Benchmark for C5H3BrO2 (Pna21)

Volume: calculated: r2SCAN+rVV10 11.95 Å³/atom | measured: 12.50 Å³/atom (173 K, diffraction)